When CaSmMgNbO6 (Pc) is calculated with r²SCAN, the bulk modulus K is 158 GPa.

When NdCuAl3 (I4mm) is calculated with r²SCAN, the bulk modulus K is 91 GPa.

We ran r²SCAN on Mg3Nb2O8 (C2/m) and found that its bulk modulus K is 118 GPa.

We ran r2SCAN+rVV10 on BiPdSe (P213) and found that its bulk modulus K is 92 GPa.

When Sr3Ni4Zn4 (Immm) is calculated with r²SCAN, the bulk modulus K is 64 GPa.

When HfTa2N (P4/nmm) is calculated with PBEsol, the bulk modulus K is 228 GPa.

When Co24Pt5 (I-43m) is calculated with PBEsol, the bulk modulus K is 245 GPa.

When CuBeGaSe3 (C2221) is calculated with r²SCAN, the bulk modulus K is 73 GPa.

When Li4NiSb2O8 (P21/c) is calculated with r2SCAN+U, the bulk modulus K is 43 GPa.

We ran r²SCAN on melilite-type Sr2MgSi2O7 and found that its bulk modulus K is 95 GPa. Experiment gives Sr2MgSi2O7 (P-421m) a bulk modulus of 107 GPa (high-pressure synchrotron X-ray diffraction).

We ran r²SCAN on B2 RhGa (Pm-3m) and found that its bulk modulus K is 211 GPa.

When Al2MoO6 (P42/mnm) is calculated with r2SCAN+U, the bulk modulus K is 235 GPa.

We ran r²SCAN on Ba2Sr3CaMg2Si4O16 (P3m1) and found that its bulk modulus K is 111 GPa.

We ran r²SCAN on Gd4Si3 (I-43d) and found that its bulk modulus K is 68 GPa.

We ran r²SCAN on PrTiN2 (Pmmn) and found that its bulk modulus K is 177 GPa.

We ran r²SCAN on Bi5Ga2O12 (C2/m) and found that its bulk modulus K is 129 GPa.

We ran r²SCAN on Cs3FeO3 (P21/c) and found that its bulk modulus K is 28 GPa.

When La3SnTe2 (C2/c) is calculated with r²SCAN, the bulk modulus K is 53 GPa.

When RbBiS2 (R-3m) is calculated with r2SCAN+rVV10, the bulk modulus K is 44 GPa.

We ran r2SCAN+rVV10 on Tl2MnCl4 (I4/mmm) and found that its bulk modulus K is 31 GPa.

We ran r2SCAN+rVV10 on Sr4Zr3TiO12 (P-1) and found that its bulk modulus K is 169 GPa.

We ran r2SCAN+rVV10 on Si2S3 (Pnma) and found that its bulk modulus K is 28 GPa.

We ran r2SCAN+rVV10 on Bi2Ge3Te6 (R3m) and found that its bulk modulus K is 32 GPa.

When Na2SrCl4 (Cmcm) is calculated with r²SCAN, the bulk modulus K is 27 GPa.